First-principles data

[vdW-DF-cx] InGaAlN3 [#107] (remark: doubtful: it includes the strain energy of another functional's geometry): E_f = -0.5 eV atom⁻¹
[PBEsol] MnFeCo20Pt2 [Amm2] (remark: doubtful: the cells may be in different spin or electronic states, so their differences needn't come from the stated change): density of electronic states g(E) within roughly 0.4 eV on either side of the Fermi level = 1.155 states/eV per atom, degree of spin polarisation around EF = -30.41 %, maximum site-projected spin moment = 2.377 μB
[BLYP] Ca2IrGaO6 [#12], +1.5% (010) biaxial strain: magnetic moment per atom = 0.2 μB/atom
[PBEsol] Pb3SnS4 [#2], C2/m-ordered, unlike-pair fraction 42%: volume per atom = 25 Å3/atom
[r²SCAN] InTlF6 [#148]: D_calc = 5.993 g/cm^3, average nearest-neighbour interatomic distance = 2.095 Å, lattice parameter a = 5.241 Å, unit cell dimension c = 15.14 Å, mean In-site bond distance (CN = 6) = 2.084 Å
[LDA] Sc4Sb2Se9 [#8] (remark: doubtful): conduction-band effective mass = 0.86 m_e
[optB88-vdW] Ag2AuIn4 [#12]: density of electronic states g(E) within roughly 0.2 eV on either side of the Fermi level = 0.404 states/eV per atom
[HSE06] Rb3TaSeTe3 [#36], Cm-ordered, unlike-pair fraction 40% (remark: doubtful: the cells may differ in a second way, such as a distortion that only some of them made, so their differences needn't come from the stated change): configurational energy (R3m ordering taken as zero) = 0.366 meV/atom
[PBEsol+DMFT] CoN [#216], -2% (110) biaxial strain: largest paramagnetic-state d-shell local moment at long times = 0.268 μB, largest equal-time local magnetic moment of any d shell = 1.632 μB, effective mass enhancement = 1.446
[PET-OMat-S (machine-learned potential)] TiIrGe [#187]: E_f = -0.7 eV atom⁻¹
[HSE03] SrMoO3 [#74]: calculated electronic band gap = 0.0 eV
[r²SCAN] Nb3ZnIn2 [#123], at a pressure of 9 GPa: volume per atom = 17 Å3/atom
[HSE06] Cr3C2 [#63], +2% (001) biaxial strain: volume per atom = 9 Å3/atom; vs expt.: unstrained Cr3C2 (Pnma): volume = 9.02 Å³/atom (diffraction)
[r²SCAN] Ru2PtPdNi4 [Pmm2]: volume per atom = 13 Å3/atom
[GW (G0W0 from r²SCAN)] BeZnSe2 [Cm]: calculated electronic band gap = 3.6 eV
[r²SCAN] Ru3Ag2NiAl2 [#123], lattice fixed to that of Ru3Ir2NiAl2 (remark: doubtful: the run may have ended in a false, metastable or unconverged electronic or spin state): density of electronic states g(E) within roughly 0.2 eV on either side of the Fermi level = 0.839 states/eV per atom, degree of spin polarisation around EF = -23.29 %, maximum site-projected spin moment = 1.053 μB